Computed values

| crystal | symmetry | case | method | remark | result | experimental value |
|---|---|---|---|---|---|---|
| MgCdZnO3 | Cm | - | DFT-PBE | - | calculated largest energy gap near the Fermi level 0.853 eV; calculated highest occupied to lowest unoccupied eigenvalue gap 0.853 eV | - |
| CaNiGeH | P4/nmm | - | DFT-PBEsol | - | DOS within ~0.4 eV of EF 0.372 states/eV per atom | - |
| Sn5Ge3Si2 | Cm | Al substituting for Sn (next to 4 Sn), 1 in 15 | DFT-PBEsol | - | substitutional energy 0.1 eV | - |
| L10 PdNi | No. 123 | - | DFT-PBE | - | DOS within ~0.2 eV of EF 1.580 states/eV per atom; mean Fermi speed 2.929 10⁵ m/s; near-EF spin polarization -73.70 %; maximum local spin moment 0.797 μ_B | - |
| ZnCdHfGeO6 | No. 146 | - | MACE-MPA-0+D3(BJ) (machine-learned potential) | - | formation energy per atom -2.2 eV atom⁻¹ | - |
| In3As2Sb | No. 156 | neutral In-on-Sb antisite (In_Sb), 24-atom supercell, referenced to the pure elements | revTPSS | doubtful: it includes the strain energy of another functional's geometry | formation energy E_f 1.1 eV | - |
| NiPS3 | - | neutral P vacancy (V_P) in a sheet, 30-atom supercell, referenced to the pure elements | DFT-PBEsol | doubtful | formation energy E_f -0.5 eV | - |
| Janus PtSSe | No. 156 | two-dimensional (2D) nanosheet, N = 2 layers | DFT-PBE | doubtful | IP 5.7 eV | - |
| AuGaTe2 | No. 156 | Zn substitutional on Ga (Zn_Ga), dopant: Zn, 11.1% | DFT-PBE | - | DOS within ~0.4 eV of EF 0.299 states/eV per atom | - |
| Cs2SiSe4 | No. 2 | Al substitutional on Si (Al_Si), sublattice concentration 1/4 | DFT-PBEsol | - | substitutional energy 0.3 eV | - |
| TaS2 | - | two-dimensional (2D) nanosheet | DFT (r2SCAN) | - | a 3.385 Å; z_max − z_min of the atomic positions 3.026 Å | - |
| SrCu2O2 | Fddd | N substituting for O, 1 in 12 | PBE+U | - | total spin moment ms of the cell 1 μ_B; maximum local spin moment 0.397 μ_B | - |
| HfZrN2 | No. 2 | neutral N vacancy (V_N) (next to 4 Hf and 2 Zr), 32-atom supercell, referenced to the pure elements | rev-vdW-DF2 | doubtful: it includes the strain energy of another functional's geometry | formation energy E_f 3.8 eV | - |
| In5GaSe6 | - | sheet | MS2 | doubtful | IP 6.1 eV | - |
| (110) MnFePtCo surface | No. 99 | film thickness 6.0 Å | DFT-PBEsol | - | surface energy σ 2.3 J m⁻² | - |
| AgHgTeI | No. 51 | - | DFT-PBEsol | - | cell volume per atom 34 Å³/atom | - |
| Sc3Ta3AlGaN2 | No. 38 | - | DFT-PBEsol | - | DOS within ~0.4 eV of EF 0.529 states/eV per atom; formation energy referenced to the Amm2 phases of Sc3Ta3Al2N2 and Sc3Ta3Ga2N2 15.06 meV per atom | - |
| (11-20) Sn2SiGe3 surface | No. 156 | H-terminated 8.4 Å slab | DFT-PBEsol | - | IP 4.5 eV | - |
| Zn3CdTe4 | No. 215 | - | DFT-PBE | - | cell volume per atom 31 Å³/atom | - |
| (10-10) dhcp Al surface | - | film thickness 12.4 Å | MEAM (force field) | - | surface energy σ 0.6 J m⁻² | Al (Fm-3m): mean surface energy = 1.14 J/m² (in ultra high vacuum or helium) |
| stishovite (SiO2) | - | (001)-oriented surface, film thickness 5.4 Å | HSE06@PBE | - | IP 9.3 eV | SiO2 (amorphous): ionisation energy = 9.4 eV |
| (11-20) Pb2TeS surface | No. 166 | film thickness 6.5 Å | hybrid DFT (HSE06) | - | IP 4.6 eV | - |
| TaSiAs | No. 129 | - | DFT (LDA) | - | DOS within ~0.4 eV of EF 0.241 states/eV per atom | - |
| (010) Pb3Sn2S5 surface | No. 12 | film thickness 8.8 Å | DFT (r2SCAN) | - | conduction band minimum below the vacuum level 3.3 eV | - |
| Hf2Ti2NbC2N3 | Imm2 | - | DFT-PBE | doubtful: it includes the strain energy of another functional's geometry | formation energy per atom -1.3 eV atom⁻¹ | - |
| SnCSi6 | Pm | - | MACE-MPA-0 (machine-learned potential) | - | cell volume per atom 19 Å³/atom | - |
| MgZn3O4 | Cm | Mn substituting for Zn (site 1 of 3), under -2.4% of biaxial strain in the (11-20) plane, 1 in 12 | hybrid DFT (HSE06) | doubtful: the step to a band edge, which was taken from another method's bands, may not hold here | calculated largest energy gap near the Fermi level 1.622 eV; calculated highest occupied to lowest unoccupied eigenvalue gap 1.622 eV | Mg0.25Zn0.75O (alloy, wurtzite, P63mc): band gap = 3.8 eV (film, 300 K, optical absorption) |
| TaNbCo4 | No. 164 | - | SCAN | doubtful: it includes the strain energy of another functional's geometry | formation energy per atom -0.1 eV atom⁻¹ | - |
| BaTaSbO6 | P312 | - | HSE06@PBE | - | calculated energy band gap 4.5 eV | - |
| (110) NaTl surface | No. 221 | film thickness 13.6 Å | PBE+D3(BJ) | doubtful: it includes the strain energy of another functional's geometry | surface energy σ 0.5 J m⁻² | - |
| Ta2VC3 | C2/m | Pb substituting for Ta, 1 in 10 | DFT-PBEsol | - | a 5.391 Å; lattice constant b 9.271 Å; c-axis lattice parameter 3.104 Å; mean dopant–neighbour distance over the 6 closest atoms 2.308 Å; lattice volume change on a per-atom basis 2.668 % | - |
| ScAg | - | thin film exposing the (110) face, around 10 angstroms thick, outermost scandium swapped out for zinc | DFT-PBEsol | - | average nearest-neighbor distance ⟨dNN⟩ 2.765 Å; z_max − z_min of the atomic positions 7.044 Å; nearest-neighbour separation between a substitutional atom and the host film 2.735 Å | - |